Simulation summary

Ba2ZrSnO6 in Fm-3m by SevenNet-l3i5 (machine-learned potential) -> lowest Γ-point phonon frequency excluding acoustic modes (imaginary reported as negative) 60.33 cm^-1
Pb₂TiSnO₆ in P4/mmm, No. 123 by PBEsol -> mean atomic volume 12.8 A^3/atom
SnSi₃O₈ in C2/m, No. 12 by PBE -> calculated minimum vertical band gap 3.053 eV
ZrTe₂O₈, two-dimensional (2D) nanosheet, at the lattice parameters of ZrMo₂O₈ by revPBE -> EA 6.36 eV
NiFeSb in F-43m by r2SCAN (remark: not the ground state) -> E_form -0.03 eV atom⁻¹
platinum dioxide (PtO₂), two-dimensional (2D) nanosheet by revPBE -> harmonic mean of the directional hole effective masses 2.607 m₀, average in-plane Young's modulus of the sheet 126.2 N/m
cuprite cuprous oxide by CHGNet 0.3.0 (machine-learned potential) -> polycrystalline P-wave velocity 4.864 km s⁻¹, speed of sound (shear waves, polycrystal) 0.525 km s⁻¹, Debye characteristic temperature from elastic data 75.85 K [experiment: longitudinal speed of sound = 4.5 km/s (single crystal), Debye temperature = 181 K (from elastic constants)]
Mn3S2Se in I-4m2, -1.2% biaxial strain in the (001) plane by LDA (remark: not the ground state) -> calculated band gap 0.00 eV
AgNbS₃ in R3c, No. 161, +3.6% uniaxial strain parallel to [11̄00] by PBEsol -> mean atomic volume 19.7 A^3/atom
cobalt chloride (CoCl₂) in C2/m, No. 12, at the lattice parameters of MnCl₂ by LDA -> magnetization M 0.00 μ_B/atom
TiNi in P4/nmm by revPBE -> electronic density of states near the Fermi level (within about 0.2 eV) 1.251 states/eV per atom
Pt2SSe3, sheet, +2.4% biaxial strain in its plane by PBE (remark: doubtful) -> VBM depth below vacuum 5.93 eV
SrMg in Pm3̄m, No. 221 by r2SCAN -> electronic density of states near the Fermi level (within about 0.2 eV) 0.878 states/eV per atom, Fermi-surface average of vF 5.217 10⁵ m/s
GeSiO₄ in P2₁, No. 4, at p = 6 GPa by HSE06@PBE -> calculated minimum vertical band gap 6.077 eV
Sr₂VSbO₆ in P4/mmm, No. 123 by PET-OMat-S (machine-learned potential) -> bulk modulus K 144 GPa
HfSeTe in P21/m by PBEsol -> electronic density of states near the Fermi level (within about 0.4 eV) 0.169 states/eV per atom
LiNiAsO₄ in I4̄, No. 82 by PBE -> calculated band gap 0.00 eV
Mg₂GeSiN₄ in Pc, No. 7, at p = 2.5 GPa by HSE06@PBE -> calculated band gap 4.97 eV
Hf₂SnS₃Se₃, two-dimensional (2D) nanosheet by HSE06@PBE -> VBM depth below vacuum 6.46 eV
GeSi3 in Fmm2, +2% biaxial strain in the (100) plane by PET-MAD-S 1.6 (machine-learned potential) -> strain energy 8.513 meV per atom, average in-plane stress (tensile positive) 3.060 GPa
L11 PtPd in R3̄m, No. 166, at p = 3 GPa by PBEsol -> mean atomic volume 14.6 A^3/atom
Fe2SSe in P-6m2 by PBEsol -> electronic density of states near the Fermi level (within about 0.2 eV) 1.021 states/eV per atom, Fermi-surface average of vF 2.483 10⁵ m/s
K₃HI₂ in P4/mmm, No. 123 by PBE+D3(BJ) (remark: doubtful) -> conduction-band effective mass 0.45 m₀
Cs₂Pb₂Cl₃Br₃ in P4̄m2, No. 115, at p = 4 GPa by PBEsol -> harmonic mean of the directional hole effective masses 0.134 m₀
IrTi in Pm3̄m, No. 221 by LDA (VWN) (remark: doubtful) -> Fermi-surface average of vF 2.857 10⁵ m/s
rhombohedral silver antimony telluride by PET-OMat-S (machine-learned potential) -> mean atomic volume 28.6 A^3/atom [experiment: AgSbTe2 (P4/mmm): volume = 27.91 Å³/atom (293 K, diffraction)]
Ag₇In₃ in P3m1, No. 156 by LDA (VWN) -> electronic density of states near the Fermi level (within about 0.2 eV) 0.349 states/eV per atom
orthorhombic dimolybdenum carbide by PW91 -> electronic density of states near the Fermi level (within about 0.4 eV) 0.585 states/eV per atom
Ag₈Cu₇Al in P3m1, No. 156, +0.75% uniaxial strain parallel to [112̄0] by PBE -> mean atomic volume 15.3 A^3/atom
Sc2O3 in R-3c by MS2 -> calculated minimum vertical band gap 4.748 eV [experiment: Sc2O3 (Ia-3): optical gap = 5.65 eV (polycrystal, Tauc analysis of the UV absorption edge)]
MgCd₂Se₃ in P6₃mc, No. 186 by SevenNet-l3i5 (machine-learned potential) -> E − E(P3m1 order, 33% unlike pairs) 0.244 meV per atom
defect chalcopyrite zinc gallium selenide, -2% biaxial strain parallel to (001) by r2SCAN -> mean atomic volume 23.6 A^3/atom